Calculated properties

Within DFT-r2SCAN, VNb [Cmmm] is found to have a density of states within about 0.2 eV of the Fermi energy of 1.467 states/eV per atom and a mean carrier speed at the Fermi energy of 4.274 10⁵ m/s.
Within SCAN, ordered Ti$_{0.75}$Hf$_{0.25}$ [Amm2] (lattice fixed to that of Ti$_{3}$Nb) is found to have a density of states within about 0.2 eV of the Fermi energy of 1.138 states/eV per atom and a mean carrier speed at the Fermi energy of 2.655 10⁵ m/s.
Within optB86b-vdW, Ca$_{2}$CuO$_{4}$ [I4/mmm] (lattice fixed to that of Sr$_{2}$CuO$_{4}$) is found to have a density of states within about 0.2 eV of the Fermi energy of 0.637 states/eV per atom.
Within DFT-PBEsol, La$_{2}$Ru$_{2}$GeSi [P4mm] is found to have a density of states within about 0.2 eV of the Fermi energy of 0.743 states/eV per atom, a G$_{VRH}$ of 40.03 GPa, a modulus of elasticity (Hill average) of 102.8 GPa, an elastic stiffness coefficient c$_{11}$ of 181.1 GPa, an elastic stiffness coefficient c$_{12}$ of 77.10 GPa and an elastic stiffness coefficient c$_{13}$ of 40.88 GPa.
Within DFT-PBEsol, Zr3O [P6322] is found to have a density of states within about 0.2 eV of the Fermi energy of 0.706 states/eV per atom.
double perovskite Cs$_{2}$KAgF$_{6}$ was studied in DFT-r2SCAN (remark: doubtful: a missing or small moment may come from starting with too little spin, or none), where its density of states within about 0.2 eV of the Fermi energy equals 1.048 states/eV per atom.
Within DFT-PBEsol, AlYZn4 [P6/mmm] is found to have a density of states within about 0.2 eV of the Fermi energy of 0.301 states/eV per atom, a G$_{VRH}$ of 39.55 GPa, a modulus of elasticity (Hill average) of 102.8 GPa, an elastic stiffness coefficient c$_{11}$ of 160.9 GPa, an elastic stiffness coefficient c$_{12}$ of 66.80 GPa and an elastic stiffness coefficient c$_{13}$ of 47.69 GPa.
Al$_{4}$AsN$_{3}$ [P3m1] was studied in DFT-PBEsol, where its density of states within about 0.2 eV of the Fermi energy equals 0.167 states/eV per atom.
Within HISS, Ti2PdNiZn2In2 [P-4m2] is found to have a density of states within about 0.2 eV of the Fermi energy of 0.324 states/eV per atom.
Ti$_{3}$MoSi$_{2}$ [P$\bar{3}$m1] (lattice fixed to that of Ti$_{3}$MoAl$_{2}$) was studied in HISS, where its density of states within about 0.2 eV of the Fermi energy equals 0.514 states/eV per atom.
Within DFT-r2SCAN, TiNbS$_{3}$Se [Cm] is found to have a density of states within about 0.2 eV of the Fermi energy of 0.431 states/eV per atom.
Within HSE12s, Y2CrN [R-3m] (+3% biaxial strain in the (0001) plane, other dimensions held) is found to have a density of states within about 0.2 eV of the Fermi energy of 0.324 states/eV per atom, a spin polarization near E$_{F}$ of 9.87 %, a highest spin moment of any atom of 4.519 μB, a total energy per atom referenced to zero strain of 22.96 meV atom⁻¹ and a half-trace of the in-plane stress tensor (compression negative) of 5.580 GPa.
Cu3Au-type TiIr$_{3}$ (under biaxial strain of +1% in the (001) plane) was studied in DFT-r2SCAN, where its density of states within about 0.2 eV of the Fermi energy equals 0.649 states/eV per atom, its mean carrier speed at the Fermi energy equals 4.913 10⁵ m/s, its total energy per atom referenced to zero strain equals 4.312 meV atom⁻¹ and its half-trace of the in-plane stress tensor (compression negative) equals 4.654 GPa.
Hf$_{4}$RhIn [P4/mmm] (biaxially strained by +2.4% in the (001) plane, cell otherwise fixed) was studied in DFT-PBEsol, where its density of states within about 0.2 eV of the Fermi energy equals 0.695 states/eV per atom, its total energy per atom referenced to zero strain equals 19.89 meV atom⁻¹ and its half-trace of the in-plane stress tensor (compression negative) equals 6.387 GPa.
NbSi [P2$_{1}$3] was studied in OFR2, where its density of states within about 0.2 eV of the Fermi energy equals 0.497 states/eV per atom.
Within DFT (LDA), GaTeS [Cmcm] (4.5 GPa) is found to have a density of states within about 0.2 eV of the Fermi energy of 0.307 states/eV per atom.
Sc2Sn [P63/mmc] was studied in r2SCAN+rVV10, where its density of states within about 0.2 eV of the Fermi energy equals 1.407 states/eV per atom.
Within r2SCAN-L, Hf$_{2}$Sn [Cmmm] is found to have a density of states within about 0.2 eV of the Fermi energy of 0.669 states/eV per atom.
Within DFT-r2SCAN, Mg2La2Ag3AuIn2 [C2] (on the lattice of Mg2La2Ag3AuAl2) is found to have a density of states within about 0.2 eV of the Fermi energy of 0.676 states/eV per atom.
Within OFR2, ordered Si$_{0.5}$Sn$_{0.5}$ [P3m1] (under biaxial strain of -1.2% in the (10$\bar{1}$0) plane) is found to have a density of states within about 0.2 eV of the Fermi energy of 0.178 states/eV per atom.
Within DFT (LDA), PdAg$_{3}$ [Pm$\bar{3}$m] (remark: doubtful) is found to have a density of states within about 0.2 eV of the Fermi energy of 0.277 states/eV per atom.
Within r2SCAN+rVV10, MoAlGe [P3$_{2}$12] (lattice fixed to that of MoSiGe) is found to have a density of states within about 0.2 eV of the Fermi energy of 0.554 states/eV per atom.
Within DFT (LDA), LaAu2B2C [I4/mmm] is found to have a density of states within about 0.2 eV of the Fermi energy of 0.290 states/eV per atom.
Within v2-sregTM, CuGeAsTe [R3m] is found to have a density of states within about 0.2 eV of the Fermi energy of 0.283 states/eV per atom and a mean carrier speed at the Fermi energy of 4.338 10⁵ m/s.
SrAg$_{5}$ [P6/mmm] (biaxially strained by +3% in the (11$\bar{2}$0) plane, cell otherwise fixed) was studied in DFT (LDA), where its density of states within about 0.2 eV of the Fermi energy equals 0.403 states/eV per atom.
CdNbIr$_{2}$ [P4/mmm] was studied in vdW-DF-C09, where its density of states within about 0.2 eV of the Fermi energy equals 0.694 states/eV per atom and its mean carrier speed at the Fermi energy equals 5.435 10⁵ m/s.
Experiment gives unstrained Ti (P63/mmc) a plasma energy of 2.52 eV (Drude fit by eye to infrared optical constants). alpha-titanium [P6$_{3}$/mmc] (-2.4% axial strain along [1$\bar{1}$00] at fixed cross-section) was studied in DFT-PBEsol, where its density of states within about 0.2 eV of the Fermi energy equals 1.123 states/eV per atom, its mean carrier speed at the Fermi energy equals 2.707 10⁵ m/s, its polarization-averaged intraband plasma energy equals 3.997 eV, its mean ρ$_{0}$ × λ over crystal directions equals 11.05 10⁻¹⁶ Ω m², its total energy per atom referenced to zero strain equals 6.172 meV atom⁻¹ and its uniaxial tensile stress (negative in compression) equals -4.747 GPa.
Ag$_{2}$TlGaO$_{4}$ [P$\bar{3}$m1] was studied in MS-B86bl, where its density of states within about 0.2 eV of the Fermi energy equals 0.224 states/eV per atom.
Within DFT-r2SCAN, WFe3Si2 [P4/mmm] is found to have a density of states within about 0.2 eV of the Fermi energy of 0.413 states/eV per atom.
PtNiSi [P42/mmc] was studied in GAM, where its density of states within about 0.2 eV of the Fermi energy equals 0.555 states/eV per atom, its G$_{VRH}$ equals 49.51 GPa, its modulus of elasticity (Hill average) equals 136.3 GPa, its elastic stiffness coefficient c$_{11}$ equals 267.1 GPa, its elastic stiffness coefficient c$_{12}$ equals 128.9 GPa and its elastic stiffness coefficient c$_{13}$ equals 153.1 GPa.
CaTaIr [P4/nmm] was studied in HSE03+SOC, where its density of states within about 0.2 eV of the Fermi energy equals 0.629 states/eV per atom.
Within r2SCAN-L, Hf$_{2}$ZrAg [P4/mmm] is found to have a density of states within about 0.2 eV of the Fermi energy of 0.805 states/eV per atom and a mean carrier speed at the Fermi energy of 2.861 10⁵ m/s.